PBEsol run on hcp zinc in No. 194 finished: volume = 14.2 A^3/atom; vs measured: volume 15.21 Å³/atom (diffraction)
WC run on In2GaN3 in No. 71 (remark: without LO-TO splitting) finished: highest phonon wavenumber at q = 0 (without LO–TO splitting) = 533 cm-1